[r²SCAN+rVV10] CaY₂Te₄ (P2/m): enthalpy of formation = -1.74 eV per atom
[r²SCAN + spin-orbit coupling] SrYCuTe₂S (Cmcm) (remark: The undoped crystal's own electrons and holes change the coefficient by 10 μV/K or more up to 10¹⁸ per cm³ at 900 K, and the second set's often at heavier doping and lower temperature too. Those values hang on the gap, and on giving electrons and holes the same relaxation time. r2SCAN usually makes a gap too narrow. HSE06 gives these bands a gap of 1.04 eV): intrinsic Saa(600 K) = -15 μV K⁻¹, intrinsic Saa(900 K) = -36 μV K⁻¹, Seebeck coefficient along b at zero doping and T = 600 K = 44 μV K⁻¹, Seebeck coefficient along b at zero doping and T = 900 K = 46 μV K⁻¹, intrinsic Scc(600 K) = -408 μV K⁻¹, intrinsic Scc(900 K) = -351 μV K⁻¹
[r²SCAN+rVV10] BaTaNbS6 (P3), at 300 K: frequency below which phonons contribute 50% of κL in 100 nm grains = 32 1/cm, frequency below which phonons contribute 90% of κL in 100 nm grains = 144 1/cm
[r²SCAN+rVV10] ordered Sn₀.₅Ge₀.₅Se₂ (P4̄2c): centroid of the Sn-projected phonon DOS = 140 1/cm, centroid of the Ge-projected phonon DOS = 202 1/cm, centroid of the Se-projected phonon DOS = 135 1/cm
[r²SCAN+rVV10] wurtzite zinc telluride: temperature derivative of thermal pressure in the a direction at 300 K = 1.2 MPa/K, thermal pressure coefficient along the b axis at 300 K = 1.2 MPa/K, c-axis thermal pressure coefficient at 300 K = 1.3 MPa/K
[DFT (r2SCAN)] Nb₂C (diniobium carbide) (Pnma), at 300 K: median group velocity of heat-carrying phonons along the direction of lowest thermal conductivity = 2.1 km s⁻¹, κ-weighted median phonon lifetime for transport along the least conductive direction = 58 ps
[DFT (r2SCAN)] Nb₂Se₃ (P2₁/m): percent change in lattice parameter a per 1% change in volume = 0.47, percent change in lattice parameter b per 1% change in volume = 0.27, Δc/c (%) per 1% ΔV/V = 0.34
[r²SCAN+U] MgNiP₂O₇ (P1̄): single-axis rms displacement u_rms (Mg, 0 K) = 0.051 Å, single-axis rms displacement u_rms (Ni, 0 K) = 0.042 Å, single-axis rms displacement u_rms (P, 0 K) = 0.038 Å, single-axis rms displacement u_rms (O, 0 K) = 0.056 Å
[DFT (r2SCAN)] α-AgSbS2 (C2/c), at 300 K: phonon thermal conductivity (κph) = 0.74 W m-1 K-1, isotopically pure κph = 0.74 W m-1 K-1, polycrystalline lattice thermal conductivity (100 nm grain size) = 0.59 W m-1 K-1, thermal diffusivity of the lattice = 0.46 mm²/s, volumetric specific heat at constant volume = 1.60 MJ/(m³ K), anharmonic phonon linewidth as a percentage of phonon frequency (weighted by heat capacity) = 3.7; vs experiment: AgSbS2 (alloy, Fm-3m): thermal conductivity = 0.4 W/(m K) (300 K)
[HSE06 + spin-orbit coupling] MgCd₂S₃ (Cmc2₁), CB electrons: Seebeck coefficient at 900 K and a carrier concentration of 1e+18 cm⁻³ = -446 μV K⁻¹, Seebeck coefficient at 900 K and a carrier concentration of 1e+19 cm⁻³ = -253 μV K⁻¹, Seebeck coefficient at 900 K and a carrier concentration of 1e+20 cm⁻³ = -95 μV K⁻¹
[DFT (r2SCAN)] Y₅C (R3̄m): closest Y–C contact distance = 2.48 Å, minimum Y–Y interatomic distance = 3.40 Å
[r²SCAN + spin-orbit coupling] Cd2TeSe (P-4m2), holes (remark: The undoped crystal's own electrons and holes change the coefficient by 10 μV/K or more up to 10¹⁸ per cm³ at 900 K, and the second set's often at heavier doping and lower temperature too. Those values hang on the gap, and on giving electrons and holes the same relaxation time. r2SCAN usually makes a gap too narrow. HSE06 gives these bands a gap of 1.11 eV): max. power factor/τ (T = 300 K) = 5.8 ×10¹⁰ W/(m K² s), max. power factor/τ (T = 600 K) = 18 ×10¹⁰ W/(m K² s), max. power factor/τ (T = 900 K) = 39 ×10¹⁰ W/(m K² s)
[DFT (r2SCAN)] Ca₂CdP₂ (Cmc2₁): centroid of the Ca-projected phonon DOS = 169 1/cm, centroid of the Cd-projected phonon DOS = 107 1/cm, centroid of the P-projected phonon DOS = 230 1/cm
[DFT (r2SCAN)] BaZnO₂ (barium zincate) (Cmcm): cell volume per atom = 15.5 Å3/atom; vs experiment: BaZnO2 (P3121): volume = 16.84 Å³/atom (diffraction)
[HSE06 + spin-orbit coupling] Ca₃HfZr₂N₆ (C2/m), CB electrons: Seebeck coefficient at 600 K and a carrier concentration of 1e+18 cm⁻³ = -562 μV K⁻¹, Seebeck coefficient at 600 K and a carrier concentration of 1e+19 cm⁻³ = -365 μV K⁻¹, Seebeck coefficient at 600 K and a carrier concentration of 1e+20 cm⁻³ = -179 μV K⁻¹, Seebeck coefficient at 600 K and a carrier concentration of 1e+21 cm⁻³ = -53 μV K⁻¹
[hybrid DFT (HSE06)] Sr₅Zr₃F₂₂ (P2₁2₁2): optical dielectric constant = 2.34, n = 1.53, optical birefringence = 0.032, sub-bandgap reflectance = 0.044, optical polarizability = 29.9 Å³ per formula unit
[r²SCAN+rVV10] V₄S₉Br₄ (P4/nmm): vibrational Helmholtz free energy at 50 K = 43 meV atom⁻¹, vibrational Helmholtz free energy at 100 K = 40 meV atom⁻¹, vibrational Helmholtz free energy at 200 K = 24 meV atom⁻¹, vibrational Helmholtz free energy at 298 K = -1 meV atom⁻¹, vibrational Helmholtz free energy at 600 K = -119 meV atom⁻¹, vibrational Helmholtz free energy at 1000 K = -334 meV atom⁻¹
[DFT (r2SCAN)] SrMgSn (Pnma): rms vibrational amplitude of Sr in the a direction at 298 K = 0.104 Å, root mean square displacement (RMSD) of Sr along the crystallographic b axis at 298 K = 0.106 Å, root-mean-square displacement of strontium along the c axis at 298 K = 0.112 Å, rms vibrational amplitude of Mg in the a direction at 298 K = 0.120 Å, root mean square displacement (RMSD) of Mg along the crystallographic b axis at 298 K = 0.107 Å, root-mean-square displacement of magnesium along the c axis at 298 K = 0.110 Å
[r²SCAN + spin-orbit coupling] Ca₂Bi₂O₂S₃ (C2/m), CB electrons: Seebeck coefficient at 300 K and a carrier concentration of 1e+18 cm⁻³ = -621 μV K⁻¹, Seebeck coefficient at 300 K and a carrier concentration of 1e+19 cm⁻³ = -423 μV K⁻¹, Seebeck coefficient at 300 K and a carrier concentration of 1e+20 cm⁻³ = -225 μV K⁻¹, Seebeck coefficient at 300 K and a carrier concentration of 1e+21 cm⁻³ = -41 μV K⁻¹
[r²SCAN + spin-orbit coupling] PdCu3N (Pm-3m) (remark: The undoped crystal's own electrons and holes change the coefficient by 10 μV/K or more up to 10²⁰ per cm³ at 300 K, up to 10²¹ at 600 K and up to 10²¹ at 900 K, and the second set's often at heavier doping and lower temperature too. Those values, of which some even have their sign reversed, hang on the overlap, and on giving electrons and holes the same relaxation time. r2SCAN can close a real gap. HSE06 gives these bands no gap): S_undoped(300 K) = 23 μV K⁻¹, S_undoped(600 K) = 2 μV K⁻¹, S_undoped(900 K) = -20 μV K⁻¹
[DFT (r2SCAN)] Cs₂Li₂GeO₄ (P1̄): static dielectric constant ε0 = 9.2
[DFT (r2SCAN)] Tb₃ReO₇ (Amm2): rms vibrational amplitude of Tb in the a direction at 298 K = 0.065 Å, root mean square displacement (RMSD) of Tb along the crystallographic b axis at 298 K = 0.065 Å, root-mean-square displacement of terbium along the c axis at 298 K = 0.077 Å, rms vibrational amplitude of Re in the a direction at 298 K = 0.048 Å, root mean square displacement (RMSD) of Re along the crystallographic b axis at 298 K = 0.055 Å, root-mean-square displacement of rhenium along the c axis at 298 K = 0.066 Å
[DFT (r2SCAN)] NaPO3 (P-1): optical dielectric constant = 2.30, vibrational part of the static dielectric constant = 2.84, n = 1.51, optical birefringence = 0.032, sub-bandgap reflectance = 0.042, optical polarizability = 4.53 Å³ per formula unit; vs experiment: NaPO3 (amorphous): refractive index = 1.48 (at 546.1 nm)
[HSE06 + spin-orbit coupling] Ca5As3F (I4/mcm), electrons: peak τ-scaled power factor σS²/τ at 300 K under the constraint abs(S) ≥ 100 μV K⁻¹ = 9.9 ×10¹⁰ W/(m K² s)
[DFT (r2SCAN)] NdTa₃O₉ (P2₁/m) (remark: has imaginary modes; without LO-TO splitting): ω_max(Γ) = 962 1/cm
[r²SCAN + spin-orbit coupling] Tl₃VS₄ (thallium vanadium sulfide) (I4̄3m), hole-type charge carriers: Seebeck coefficient at 600 K and a carrier concentration of 1e+18 cm⁻³ = 805 μV K⁻¹, Seebeck coefficient at 600 K and a carrier concentration of 1e+19 cm⁻³ = 607 μV K⁻¹, Seebeck coefficient at 600 K and a carrier concentration of 1e+20 cm⁻³ = 409 μV K⁻¹, Seebeck coefficient at 600 K and a carrier concentration of 1e+21 cm⁻³ = 216 μV K⁻¹
[r²SCAN + spin-orbit coupling] ordered Mg₀.₅Cd₀.₅GeAs₂ (I4̄) (remark: The undoped crystal's own electrons and holes change the coefficient by 10 μV/K or more up to 10¹⁸ per cm³ at 900 K, and the second set's often at heavier doping and lower temperature too. Those values hang on the gap, and on giving electrons and holes the same relaxation time. r2SCAN usually makes a gap too narrow. HSE06 gives these bands a gap of 1.10 eV): σaa/τ at zero doping and T = 600 K = 0.0019 ×10¹⁸ per Ω m s, σaa/τ at zero doping and T = 900 K = 0.043 ×10¹⁸ per Ω m s, σc/τ (undoped, 600 K) = 0.0020 ×10¹⁸ per Ω m s, σc/τ (undoped, 900 K) = 0.043 ×10¹⁸ per Ω m s
[r²SCAN + spin-orbit coupling] BiSbF₈ (P2₁/m), CB electrons: max. power factor/τ (T = 300 K) = 4.3 ×10¹⁰ W/(m K² s), max. power factor/τ (T = 600 K) = 11 ×10¹⁰ W/(m K² s), max. power factor/τ (T = 900 K) = 18 ×10¹⁰ W/(m K² s)
[DFT (r2SCAN)] CsMgAs (P4/nmm): Tr(ε∞)/3 = 6.30, ⟨ε_static⟩ = 10.8, average polar phonon energy = 22 meV, average phonon energy = 18 meV
[hybrid DFT (HSE06)] LiAlB₁₄ (Imma): optical dielectric constant = 7.76, n = 2.79, optical birefringence = 0.046, sub-bandgap reflectance = 0.222, optical polarizability = 20.2 Å³ per formula unit
[DFT (r2SCAN)] YSnF₇ (P2₁): 11 component of the elastic stiffness tensor in Voigt notation = 65.2 GPa, 12 component of the elastic stiffness tensor in Voigt notation = 26.0 GPa, 13 component of the elastic stiffness tensor in Voigt notation = 21.9 GPa, 22 component of the elastic stiffness tensor in Voigt notation = 44.8 GPa, 23 component of the elastic stiffness tensor in Voigt notation = 14.0 GPa, 33 component of the elastic stiffness tensor in Voigt notation = 142 GPa
[DFT (r2SCAN)] Zr3Pd4Bi4 (I-42m): max. EO coefficient rij = 4.17 pm/V, maximum n³r = 392 pm/V, maximum n³r/ε with ε along the applied field = 16.5 pm/V